How well do first-principles methods describe SrGe4O9 (P321)?

Volume: calculated: DFT-HSE06 12.79 Å³/atom; DFT-r2SCAN 12.73 Å³/atom; HSEsol 12.44 Å³/atom | lab: 12.60 Å³/atom (293 K, diffraction)